Simulation summary

Si2N2O [Cmc21], +2% biaxial strain in the (100) plane by PBE+D3(BJ) -> mean atomic volume 12 Å³/atom; vs experimental value: unstrained Si2N2O (Cmc21): volume = 11.76 Å³/atom (diffraction)
low cristobalite (SiO2), under 3 GPa by r2SCAN+rVV10 -> electron effective mass 0.48 m₀; vs experimental value: SiO2 (amorphous): electron mass = 0.5 m_e (film, tunnelling effective mass, thermally grown thin oxide, Fowler-Nordheim tunnelling)
trigonal Ga3AlN3P [No. 156] by DFT-LDA -> ΔE_f -0.7 eV/atom
monoclinic Ge4TiSnO8 [No. 10], lattice parameters set to Ge4HfSnO8 values by r²SCAN -> calculated band gap E_g 1.0 eV
orthorhombic Mg3Zn2S5 [No. 71], -3% [010] uniaxial strain by GGA-PBE (remark: doubtful) -> reciprocal of the direction-averaged inverse hole effective mass 0.687 m₀
cubic Sn3Bi2 [No. 224], +4.5% [111] uniaxial strain by MACE-MPA-0 (machine-learned potential) -> ΔE vs. the undeformed cell -0.763 meV/atom, axial stress under uniaxial loading (tensile positive) -0.156 GPa
cubic AlGa3P4 [No. 215], ε_biax = -1.5% in the (001) plane by HSE06@PBE -> calculated min. direct gap 2.150 eV
orthorhombic Ga5AlAs6 [No. 21], ε_biax = -1% in the (001) plane by GGA-PBE -> a 5.706 Å, b 17.11 Å, c-axis length 5.814 Å, mass density 4.828 g/cm3, average nearest-neighbor distance 2.482 Å, min. Al–1NN distance 2.475 Å
monoclinic Na2CO3 [No. 12], ε_biax = +1.2% in the (001) plane by PBE0@PBE -> calculated band gap E_g 6.4 eV
ScB4Al3N8 [Pm] by mBJ -> electron effective mass 1.47 m₀
orthorhombic Sr2HfTiO6 [No. 25], ε_biax = -1.2% in the (001) plane by SevenNet-0 (machine-learned potential) -> mean atomic volume 13 Å³/atom
monoclinic Zr2TiN3 [No. 10] by PET-OMat-S (machine-learned potential) -> lowest ω_opt(Γ) (< 0 if imaginary) 127.4 cm^-1
monoclinic LaYSc2O6 [No. 8], ε = +2.25% along [100], all other strain components zero by TPSS -> calculated min. direct gap 3.558 eV
TlInS2-III [No. 194] by GGA-PBEsol -> a 3.833 Å, c-axis length 14.67 Å, mass density 6.822 g/cm3, average nearest-neighbor distance 2.765 Å; vs experimental value: a = 3.81, c = 14.91 Å (diffraction)
CrWN2 [Pmm2], +1% uniaxial strain along [010] by revPBE -> electronic density of states near the Fermi level (within about 0.2 eV) 0.630 states/eV per atom, mean Fermi velocity ⟨v_F⟩ 3.363 10⁵ m/s
tetragonal Hg5S4Te [No. 119] by DFT-LDA (remark: doubtful: it includes the strain energy of another functional's geometry) -> ΔE_f -0.2 eV/atom
Hg2Zn2SeSTe2 [P3m1], +3% uniaxial strain along [0001] by CHGNet 0.3.0 (machine-learned potential) -> mean atomic volume 29 Å³/atom
tetragonal CaSrHf2O6 [No. 123], under 12 GPa by HSE -> calculated min. direct gap 5.730 eV
rhombohedral In6GaTe6Se [No. 160], under biaxial strain of +2% in the (0001) plane, other dimensions fixed by GGA-PBEsol (remark: doubtful) -> ΔE vs. the undeformed cell 7.157 meV/atom
rhombohedral HfTi6C7 [No. 166], under 4 GPa by GGA-PBE -> calculated band gap E_g 0.0 eV
Ag2PbO2 [C2/c], +1.5% biaxial strain in the (001) plane by GGA-PBE -> d_max from Pb to its first coordination shell 2.488 Å, out-of-plane strain normal to (001) -1.375 %
tetragonal YMn2O4 [No. 88] by GGA-PBE (remark: not the ground state) -> magnetization M 1.0 Bohr magnetons per atom
BaSrHfZrO6 [Pmmm] by SevenNet-0 (machine-learned potential) -> ΔE_f -3.3 eV/atom
tetragonal BaPbO2 [No. 123] by PBEsol+D3(BJ) -> mean atomic volume 19 Å³/atom
orthorhombic PtPdSi2 [No. 31] by DFT-LDA (remark: doubtful: it includes the strain energy of another functional's geometry) -> ΔE_f -0.7 eV/atom
FeNi [Pm-3m] by r²SCAN -> electronic density of states near the Fermi level (within about 0.2 eV) 1.322 states/eV per atom, mean Fermi velocity ⟨v_F⟩ 3.123 10⁵ m/s, DOS spin polarization near E_F -78.93 %, maximum local spin moment 3.103 μ_B; vs experimental value: FeNi (alloy, Fm-3m): ordered moment = 2.6 μB (for Fe, neutron diffuse scattering)
monoclinic CaZrO3 [No. 8], under biaxial strain of -2.4% in the (010) plane, other dimensions fixed by rigid-ion Morse (force field) -> ΔE vs. the undeformed cell 13.71 meV/atom, ⟨σ_∥⟩ (tension positive) -7.404 GPa
TaPbS2 [P63/mmc], -2.4% biaxial strain in the (0001) plane by PET-MAD-S 1.6 (machine-learned potential) -> mean atomic volume 21 Å³/atom
LiCuH2 [I-42d] by MACE-MPA-0 (machine-learned potential) -> bulk modulus B 53 GPa
tetragonal ScNbO4 [No. 115] by r²SCAN -> ΔE_f -3.2 eV/atom
tetragonal GaSb [No. 123] by RPBE -> mean atomic volume 25 Å³/atom
MgS [P3m1], +2% biaxial strain in the (0001) plane, other dimensions held by GGA-PBE -> ΔE vs. the undeformed cell 7.222 meV/atom, ⟨σ_∥⟩ (tension positive) 2.405 GPa